Computed values

formula, space group, case, method, calculated band-gap energy [eV], expt.
orthorhombic stannous sulfide(010) surface, "Pnma, #62", film thickness 8.1 Å, HSE06@PBE, 1.63, "bulk SnS (orthorhombic (GeS-type, Pnma)): band gap = 1.16 eV (single crystal, 20 K, x-polarised optical absorption)"
orthorhombic Sc₂InGaAl₂N₆, "Amm2, #38", -, HSE03, 1.64, -
wurtzite InSb, P63mc, "(11-20) surface, 6.9 Å film", rev-vdW-DF2, 0.67, "bulk InSb (zincblende, F-43m): band gap = 0.18 eV (298 K)"
tetragonal RuCoSi₂(110) surface, "P4/mmm, #123", film thickness 4.1 Å, WC, 0.00, -
Ba2S3, I41md, "(110) surface, 6.5 Å film", HSE06, 2.70, -
monoclinic ordered Cd₀.₅Zn₀.₅Se, "Cm, #8", -, PBEsol, 0.77, "Cd0.5Zn0.5Se (alloy, F-43m): band gap = 2.1 eV (experimental value quoted from Adachi's 2009 compilation)"
trigonal SnSSe, "P3m1, #156", "free-standing 2D crystal, layer count 3", LDA, 0.55, "SnSSe (alloy, P-3m1): band gap = 1.59 eV (nanostructure, diffuse reflectance)"
PbS (lead sulphide), -, "slab model of the (001) surface, thickness ≈ 12 Å, Sn substituted for the outermost Pb", HSE06@PBE, 1.45, -
Al4PSb2As, Pmm2, -, HSE06@PBE, 1.26, -
cubic Rh₃Pt, "Pm3̄m, #221", -, PBEsol, 0.00, -
Tl3AsSe3, R3m, -, HSE06@PBE, 0.71, band gap = 1.3 eV
TaVO5, P21/m, "(010) surface, 9.3 Å film", HSE06, 2.55, -
mackinawite (iron monosulfide), -, -, r2SCAN+rVV10, 0.00, FeS (P-62c): band gap = 0.1 eV (p-type)
zinc-blende SiGe, F-43m, -, optB88-vdW, 0.70, "Si0.5Ge0.5 (alloy, amorphous): optical gap = 1.43 eV (film, hydrogenated a-Si,Ge:H, about 50 at.% Ge, magnetron sputtered, Tauc plot)"
cubic Li₈SO₃, "Pm3̄m, #221", -, HSE06@PBE, 4.69, -
Sb2Se3, Pnma, -, r2SCAN+D3(BJ), 0.97, "band gap = 1.2 eV (orthorhombic, 0 K, approximate)"
monoclinic Ag₂CO₃ (disilver carbonate), "P2₁/m, #11", "(001) face, film thickness 9.8 Å", PBEsol, 1.15, "Ag2CO3 (P21/m): optical gap = 2.36 eV (from a Tauc plot for an indirect gap, at an unstated temperature, by diffuse reflectance, on a powder)"
MgGeN2, R3m, "(11-20) surface, 6.4 Å film", HSE06@PBE, 2.17, "MgGeN2 (Pna21): band gap = 4.28 eV (film, optical transmittance)"
trigonal Ga₅AlN₆(101̄0) surface, "P31m, #157", film thickness 14.3 Å, HSE06@PBE, 3.35, -
monoclinic Lu₄S₅O(100) surface, "C2, #5", film thickness 9.8 Å, HSE06+D3(BJ), 3.55, -
trigonal Al₂GaNP₂, "P3m1, #156", -, PBEsol, 0.00, -
monoclinic BiSbS₃, "C2/m, #12", "free-standing 2D crystal, thickness 1 layer", LDA, 1.12, -
rhombohedral Sr₂OS(112̄0) surface, "R3̄m, #166", film thickness 7.9 Å, HSE06@PBE, 3.19, -
monoclinic ordered Sn₀.₅Ge₀.₅O₂(010) surface, "P2₁/c, #14", film thickness 7.0 Å, PBE, 1.72, -
orthorhombic Ag₅AuIn₂, "C222, #21", -, r2SCAN, 0.00, -
TiW3Te6S2, -, sheet, HSE06, 0.00, -
monoclinic Si₂CSn, "Cm, #8", -, rev-vdW-DF2, 0.00, -
K2NiF4-type dibarium stannate, -, -, PBE, 2.52, -
orthorhombic Ba₂Sr₂BiSb, "Imm2, #44", -, LAK, 0.00, -
Cd2SeTe, P3m1, "(11-20) surface, 6.7 Å film", PBEsol, 1.71, -
zinc-blende cadmium(II) selenide(110) surface, -, film thickness 8.7 Å, GLLB-SC, 2.55, "bulk CdSe (zincblende, F-43m): band gap = 1.7 eV (300 K)"
CdHgSeTe, R3m, "(11-20) surface, 6.7 Å film", rev-vdW-DF2, 0.87, -